Simulation summary

[DFT-r2SCAN] AgHgBi2As2 (space group Pm): mean atomic volume = 26 A^3/atom
[DFT-HSE06] ZnCd5S4Te2 (space group P1): mean atomic volume = 27 A^3/atom
[DFT (LDA)] Cu2ZnSiSe2Te2 (space group Fmm2): mean atomic volume = 23 A^3/atom
[rSCAN] MoNi₃ (space group Pm-3n): mean atomic volume = 12 A^3/atom; vs lab value: MoNi3 (Pmmn): volume 11.90 Å³/atom (diffraction)
[DFT-PBEsol] CaAuAs (space group P6₃mc): mean atomic volume = 22 A^3/atom
[WC] Ge3Si (space group P3m1): mean atomic volume = 22 A^3/atom
[MACE-MPA-0+D3(BJ) (machine-learned potential)] SrNiF6 (space group R-3m), -4.5% biaxial strain in the (11-20) plane: mean atomic volume = 12 A^3/atom; vs lab value: unstrained SrNiF6 (R-3m): volume 12.02 Å³/atom (diffraction)
[MEAM (force field)] CoNi₅ (space group P4/mmm), uniaxially strained by -0.8% along [110]: mean atomic volume = 11 A^3/atom